[DFT (r2SCAN)] ZrHf3Se3Te5 (P3m1): electronic DOS in a window of about ±0.4 eV centered on the Fermi energy = 0.158 states/eV per atom
[DFT (r2SCAN)] altaite (PbTe): G_VRH = 26.23 GPa, Hill Young's modulus E_H = 65.07 GPa, second-order elastic constant C11 = 113.8 GPa, second-order elastic constant C12 = 5.79 GPa, second-order elastic constant C44 = 15.43 GPa, Poisson's ratio (Voigt–Reuss–Hill average) = 0.240 [experiment: shear modulus = 21.1 GPa (300 K, from measured sound speeds, ultrasonic pulse-echo), Young's modulus = 54.1 GPa (300 K, ultrasonic pulse-echo), C11 = 107.95 GPa (single crystal, 303.2 K), C12 = 7.64 GPa (single crystal, 303.2 K), C44 = 13.43 GPa (single crystal, 303.2 K), Poisson's ratio = 0.27 (cubic, 293 K, polycrystal average from single-crystal data)]
[DFT-PBEsol] Hf4Mg4SbAs3 (Amm2): electronic DOS in a window of about ±0.4 eV centered on the Fermi energy = 0.410 states/eV per atom, G_VRH = 42.90 GPa, Hill Young's modulus E_H = 109.8 GPa, highest zone-center phonon frequency of the computed cell = 304.9 cm⁻¹, mixing enthalpy with respect to I4/mmm MgHfSb and I4/mmm MgHfAs = 14.13 meV/atom, Poisson's ratio (Voigt–Reuss–Hill average) = 0.280
[DFT-PBEsol] Rh2NiSn (Fm-3m), Fe substituting for Ni, 1 in 8: ΔE_sub = -0.2 eV
[HSEsol] Rh2USi2 (Fmmm): electronic DOS in a window of about ±0.4 eV centered on the Fermi energy = 0.330 states/eV per atom, maximum atom-resolved spin moment = 2.045 μB [experiment: Rh2USi2 (I4/mmm): ordered moment = 1.96 μB (powder, for U, 4.2 K, neutron diffraction)]
[HISS] Sn4In2NiSc2 (Cmmm), (100)-oriented surface, 4.2 Å thick film: electronic DOS in a window of about ±0.2 eV centered on the Fermi energy = 0.446 states/eV per atom
[DFT (r2SCAN)] MnRbFrF5 (Pmmm), iron incorporated on the manganese sublattice, site fraction 1/4: ΔE_sub = 1.1 eV
[DFT-PBEsol] Sr2AsI (R-3m), (11-20) surface, 9.1 Å film: surface energy per unit area = 0.7 J/m²
[r2SCAN+D3(BJ)] AgLaMg2 (F-43m), potassium incorporated on the lanthanum sublattice, site fraction 1/8: electronic DOS in a window of about ±0.4 eV centered on the Fermi energy = 0.600 states/eV per atom
[hybrid DFT (HSE06)] In2YKI6 (R3): computed largest spacing between adjacent energy levels near the Fermi level = 3.351 eV, computed E_gap (HOMO-LUMO) = 3.351 eV
[optB88-vdW] Ni7Co2, (11-20)-oriented film, approximately 8 Å thick, {211} in cubic notation: electronic DOS in a window of about ±0.2 eV centered on the Fermi energy = 1.323 states/eV per atom, spin polarization near E_F = -73.72 %, maximum atom-resolved spin moment = 1.749 μB
[hybrid DFT (HSE06)] ZnMg4S3Se2 (Cm): average volume per atom = 23 Å3/atom
[DFT-PBEsol] MoFr2OCl5 (I4mm): maximum atom-resolved spin moment = 0.442 μB
[r2SCAN+D3(BJ)] K2NiF4-type Ca2SiO4 (I4/mmm), gold incorporated on the silicon sublattice, site fraction 1/5: computed largest spacing between adjacent energy levels near the Fermi level = 2.449 eV, computed E_gap (HOMO-LUMO) = 0.899 eV
[DFT (r2SCAN)] Pb4SSeTe2 (Pm), neutral antisite sulfur on the selenium sublattice, 32 atoms/cell: mean outward NN displacement Δr around the defect = -0.070 Å, max. displacement of host atoms = 0.095 Å
[r2SCAN+SOC] Ag3Pd (P63/mmc), neutral palladium vacancy, 24 atoms/cell: electronic DOS in a window of about ±0.4 eV centered on the Fermi energy = 0.266 states/eV per atom